Computed values

Formula; Space group; lab value; Method; Calculated band gap [eV]
cubic perovskite RbGeCl3; -; RbGeCl3 (P21/m): optical gap 3.9 eV (powder, UV-visible absorption edge); r2SCAN+rVV10; 0.7
Ag3CrClO4; P4/nmm; -; PBE; 1.3